First-principles data

Calculations on V2CrS4Se2 in P3m1 (+2.25% biaxial strain in the (0001) plane, other dimensions held) with r2SCAN-L yield a net spin moment of 0.4 Bohr magnetons per atom. Calculations on Mn2Pd4InSn in R-3m (spins alternating (10-10) planes) with r2SCAN yield a net spin moment of 0.0 Bohr magnetons per atom. Calculations on TaTiCoIn in P4mm, no. 99 (constrained to the HfTiCoIn lattice) with LDA yield a net spin moment of 0.2 Bohr magnetons per atom. With MS-PBEl, we obtain for antiperovskite Co$_4$N (uniaxial strain ∥ [001]: +2%, transverse dimensions constant) a net spin moment of 1.3 Bohr magnetons per atom. Calculations on PdAu$_5$Ni$_4$ in Cmmm, no. 65 with HSE06 yield a net spin moment of 0.4 Bohr magnetons per atom. With HSE06, we obtain for CsK2RhO2 in I4/mmm (+3% biaxial strain in the (001) plane, other dimensions held) a net spin moment of 0.3 Bohr magnetons per atom. Calculations on Gd$_3$In$_3$Si in Imm2, no. 44 with mBEEF yield a net spin moment of 3.3 Bohr magnetons per atom. With PBEsol+SOC, we obtain for Sc$_2$CrPd$_9$ in P4/mmm, no. 123 a net spin moment of 0.2 Bohr magnetons per atom. With HSE06, we obtain for MnFe$_8$Co$_3$Pd$_4$ in P4mm, no. 99 a net spin moment of 2.3 Bohr magnetons per atom. With PBEsol, we obtain for Ti$_4$WCu$_3$ in P4/mmm, no. 123 (-4.5% equibiaxial strain in (100), other strain components zero) a net spin moment of 0.2 Bohr magnetons per atom. Calculations on LiSmS$_2$ in R$\bar{3}$m, no. 166 with v2-sregTM yield a net spin moment of 1.2 Bohr magnetons per atom. With WC, we obtain for HfZrOsCo in F$\bar{4}$3m, no. 216 a net spin moment of 0.3 Bohr magnetons per atom. Calculations on Au6Mn5 in Immm (at 16 GPa) with PBEsol yield a net spin moment of 0.4 Bohr magnetons per atom. With LDA, we obtain for V$_4$Fe$_5$Ge in P4/mmm, no. 123 a net spin moment of 0.3 Bohr magnetons per atom. With CAM-B3LYP, we obtain for Ca$_2$MnI$_6$ in P$\bar{3}$1m, no. 162 (2 GPa) a net spin moment of 0.6 Bohr magnetons per atom. Calculations on IrMn7 in Fm-3m (+1% uniaxial strain along [001]) with PBEsol (remark: doubtful) yield a net spin moment of 0.0 Bohr magnetons per atom. With r2SCAN, we obtain for ScFe$_4$Ga in F$\bar{4}$3m, no. 216 (tetrahedral spin order) a net spin moment of 0.0 Bohr magnetons per atom. With vdW-DF-C09, we obtain for tetragonal SrRuO$_3$ in I4/mcm, no. 140 (+2.4% equibiaxial strain in (100), other strain components zero) a net spin moment of 0.3 Bohr magnetons per atom. As measured, unstrained SrRuO3 (orthorhombic distorted perovskite (GdFeO3 type), Pnma) has a saturation moment per atom of 0.28 μB (high-field magnetization). Calculations on Ni$_2$Co$_3$Ru$_5$ in Amm2, no. 38 (ordered Amm2 structure with 30% unlike-atom pairs) with r2SCAN yield a net spin moment of 0.7 Bohr magnetons per atom. With PBEsol+SOC, we obtain for CrPO4 in Cmcm (at 15 GPa) a net spin moment of 0.5 Bohr magnetons per atom. Calculations on Mn$_2$RuZnC in P4/mmm, no. 123 with vdW-DF-cx (remark: not the ground state) yield a net spin moment of 0.8 Bohr magnetons per atom. With r2SCAN, we obtain for MgMnIr$_2$ in R$\bar{3}$m, no. 166 a net spin moment of 0.0 Bohr magnetons per atom. Calculations on PuSb in Fm-3m (+2.25% biaxial strain in the (001) plane) with PBEsol+SOC yield a net spin moment of 2.3 Bohr magnetons per atom. As measured, unstrained PuSb (Fm-3m) has a saturation moment per atom of 0.335 μB (magnetization along the easy [100] axis). With LDA, we obtain for MnFe3CoNi in Amm2 a net spin moment of 1.7 Bohr magnetons per atom. Calculations on MnFe$_2$Pd$_2$Ni$_7$ in Pmm2, no. 25 ((001) biaxial strain, ε = +1.5%) with PBEsol yield a net spin moment of 1.2 Bohr magnetons per atom. With r2SCAN, we obtain for Pd$_2$CoSn in F$\bar{4}$3m, no. 216 a net spin moment of 0.5 Bohr magnetons per atom. Calculations on Nd$_2$InGa in P4/mmm, no. 123 (constrained to the La$_2$InGa lattice) with PBEsol+SOC yield a net spin moment of 1.8 Bohr magnetons per atom. Calculations on PdCo2Pt5Ni2 in P2/m (+1% uniaxial strain along [100]) with HSE06 yield a net spin moment of 0.9 Bohr magnetons per atom. With v2-sregTM, we obtain for Mn$_3$B$_4$ in Immm, no. 71 (8 GPa) a net spin moment of 0.8 Bohr magnetons per atom. Calculations on KRuBi2O6 in R3 with PBEsol yield a net spin moment of 0.1 Bohr magnetons per atom. Calculations on BaTi2AlO6 in Cm (-1% uniaxial strain along [001]) with r2SCAN yield a net spin moment of 0.1 Bohr magnetons per atom. Calculations on Ba$_2$NiO$_2$F$_2$ in I4/mmm, no. 139 with PBEsol yield a net spin moment of 0.2 Bohr magnetons per atom.